Calculated properties

When Ba3Al2In2 (No. 71) is calculated with MS2 (remark: doubtful: it includes the strain energy of another functional's geometry), the formation energy is -0.33 eV per atom.
When Ta3SnS6 (No. 193) is calculated with revPBE, the density of states within about 0.4 eV of the Fermi energy is 0.262 states/eV per atom.
When RuFe (No. 221) is calculated with r²SCAN (remark: doubtful), the compression modulus is 228 GPa.
When MoWC2 (P3m1) is calculated with PBE, the D(EF) is 0.297 states/eV per atom and the average electron speed at the Fermi level is 3.210 10⁵ m/s.
When HfW2TiSi4 (No. 6) (+1% biaxial strain in the (001) plane) is calculated with LDA, the density of states within about 0.2 eV of the Fermi energy is 0.325 states/eV per atom.
When TlAlPAs (R3m) is calculated with LDA (remark: without LO-TO splitting), the top zone-centre optical mode is 376 cm⁻¹.
We ran EAM (force field) on L12 FeNi3 (Pm-3m) (-2% biaxial strain in the (001) plane) and found that its E_strain is 11.79 meV/atom and its average in-plane normal stress (+ tensile, − compressive) is -9.926 GPa.
We ran PBE+D3(BJ) on In8Te2Se3S3 (No. 156) (remark: doubtful) and found that its mass density is 5.313 g/cm3.
When In3GaP3As (No. 38) is calculated with vdW-DF-cx, the calculated lowest direct bandgap is 0.416 eV.
When Al2NP (No. 156) (+0.75% biaxial strain in the (0001) plane) is calculated with r²SCAN (remark: doubtful: so small a gap may close between the k-points), the calculated energy gap is 0.02 eV.
When W2MoNbS8 (P-6m2) is calculated with GFN1-xTB (tight binding), the lowest Γ-point phonon frequency excluding acoustic modes (imaginary reported as negative) is 13.01 cm⁻¹.
We ran PBE+D3(BJ) on Mo4SeS7 (Cm) (+0.75% biaxial strain in the (001) plane) and found that its calculated lowest direct bandgap is 1.407 eV.
When cubic perovskite SrZrO3 is calculated with PBEsol, the compression modulus is 165 GPa. As measured, SrZrO3 (Pnma) has a bulk modulus of 157 GPa (powder, quoted from McKnight et al. and Knight and Bull).
When Ti3VO8 (No. 8) is calculated with MACE-MPA-0 (machine-learned potential), the modulus of rigidity (Hill average) is 50.65 GPa and the Young's modulus (Voigt–Reuss–Hill average) is 136.8 GPa.
When Al (No. 139) is calculated with PBEsol, the density of states within about 0.4 eV of the Fermi energy is 0.396 states/eV per atom and the largest normal-mode wavenumber at the simulation cell's Brillouin-zone center is 357.2 cm⁻¹.
We ran optB88-vdW on Rb3Cl2Br (No. 164) and found that its lowest Γ-point phonon frequency excluding acoustic modes (imaginary reported as negative) is 71.96 cm⁻¹.
We ran HSE06 on an isolated sheet of MgCl2 and found that its VBM depth below vacuum is 9.20 eV.
When ordered Ta0.5Nb0.5N (No. 174) (-2.4% biaxial strain in the (0001) plane) is calculated with PET-OMat-S (machine-learned potential), the V/N is 11.2 Å³/atom.
We ran LDA on Ni5Zn4Ga (No. 83) (remark: doubtful: it includes the strain energy of another functional's geometry) and found that its formation energy is -0.31 eV per atom.
When Cs2AgSbI6 (P4/mmm) (-1.5% uniaxial strain along [110]) is calculated with PBE, the V/N is 45.4 Å³/atom.
When ordered W0.5Mo0.5O2 (No. 187) (+1% uniaxial strain along [1-100]) is calculated with r²SCAN+rVV10, the E_strain is 1.541 meV/atom and the uniaxial stress σ (positive in tension) is 4.573 GPa.
We ran r²SCAN on cubic perovskite PbHfO3 (started as Pm-3m) and found that its formation energy is -2.72 eV per atom.
We ran optB88-vdW on In3GaTe2S2 (No. 156) (+1.5% biaxial strain in the (0001) plane, other dimensions held) and found that its calculated lowest direct bandgap is 0.268 eV.
When Hf2Cu (Fd-3m) is calculated with SevenNet-l3i5 (machine-learned potential), the V/N is 21.6 Å³/atom. Measurements on Hf2Cu (I4/mmm) find a volume of 18.64 Å³/atom (diffraction).
We ran PET-OMat-S+D3(BJ) (machine-learned potential) on Bi3Te2Se (No. 164) and found that its V/N is 32.2 Å³/atom.
When SbInSeTe2 (R3m) is calculated with PET-OMAD-S (machine-learned potential) (remark: doubtful: it includes the strain energy of another functional's geometry), the formation energy is -0.25 eV per atom.
We ran optB88-vdW on Sn2GeGa5 (No. 156) and found that its density of states within about 0.2 eV of the Fermi energy is 0.444 states/eV per atom.
When HfSiC2 (No. 186) is calculated with r²SCAN, the mass density is 7.323 g/cm3, the average nearest-neighbor distance ⟨dNN⟩ is 1.966 angstrom, the unit-cell edge length a is 3.297 angstrom and the mean Hf-site bond distance (CN = 4) is 2.125 angstrom.
When ordered Sc0.5Al0.5N (No. 166) is calculated with r²SCAN, the E − E(R-3m order, 25% unlike pairs) is -4.693 meV/atom.
We ran PBE+D3(BJ) on AlCl3 (No. 12) and found that its hole eff. mass (directional harmonic avg.) is 1.596 m0.
When ordered InTe0.5Se0.5 (No. 160) is calculated with PBE+D3(BJ), the C44 is 11.04 GPa.
When ordered Sc0.5In0.5N (No. 156) is calculated with LDA, the hole eff. mass (directional harmonic avg.) is 0.407 m0.